DFT results

r2SCAN gives Sc2O2S (scandium oxysulfide) (P6_3/mmc) an incompressibility of 151 GPa. r²SCAN+rVV10 gives AgAlSiSe4 (I-4) an incompressibility of 39 GPa. r²SCAN+rVV10 predicts that BiSbTeSe2 (R3m) has an incompressibility of 34 GPa. Experiment gives BiSbTeSe2 (alloy, R-3m) a bulk modulus of 46.5 GPa (high-pressure X-ray diffraction). r2SCAN predicts that ZrNb2Fe9 (R-3m) has an incompressibility of 164 GPa.